DFT results

hexagonal SnSb (P6<sub>3</sub>/mmc) by rSCAN => volume 29.3 Å³/atom [observed: SnSb (Fm-3m): volume 28.79 Å³/atom (diffraction)]
hexagonal HfTe<sub>2</sub> (P6<sub>3</sub>/mmc) by r2SCAN+rVV10 => volume 31.0 Å³/atom
hexagonal WZrC<sub>2</sub> (P-6m2), -2% (0001) biaxial strain by DFT-PBE => volume 11.4 Å³/atom
NiAg2Cu4 (I4mm), -4.5% biaxial strain in the (001) plane by vdW-DF-C09 => volume 12.6 Å³/atom